DFT results

crystal & observed & theory & atomic volume [Å3/atom] \\
\hline
cubic ZnS & volume = 19.84 Å³/atom (diffraction) & DFT-PBE & 20.2 \\